NiAs-type VP in P63/mmc by PET-OMAD-S (machine-learned potential) → ΔHf -0.92 eV per atom; vs measured: formation enthalpy -255.2 kJ/mol, or -1.322 eV/atom (298 K)
Au4Pb2P3Sb in Cm by DFT (PBEsol) → ΔHf -0.03 eV per atom
Pt3PdSi4 in P2_1/m by DFT (PBE) (remark: doubtful: it includes the strain energy of another functional's geometry) → ΔHf -0.61 eV per atom
Li2AgCd in F-43m by SevenNet-0 (machine-learned potential) → ΔHf -0.25 eV per atom
BaSrHf2O6 in Amm2 by MACE-MPA-0 (machine-learned potential) → ΔHf -3.52 eV per atom
In3AlGa2N6 in P31m by DFT (PBEsol) → ΔHf -0.35 eV per atom
ZrGe2Si3O12 in P1 by r2SCAN meta-GGA → ΔHf -2.65 eV per atom
TiSSe in P3m1, sheet, 1-layer-thick film by PBE+D3(BJ) → ΔHf -1.16 eV per atom
BaThTe4 in C2/m by r2SCAN meta-GGA → ΔHf -1.49 eV per atom
orthorhombic rhodium germanide by PW91 (remark: doubtful: it includes the strain energy of another functional's geometry) → ΔHf -0.48 eV per atom; vs measured: formation enthalpy -113.8 kJ/mol (direct synthesis calorimetry)
Ca3MgSi2 in Pn-3m by DFT (PBE) → ΔHf -0.33 eV per atom
rucklidgeite (PbBi2Te4) in R-3m by rev-vdW-DF2 → ΔHf -0.28 eV per atom; vs measured: formation enthalpy -168.5 kJ/mol (298 K)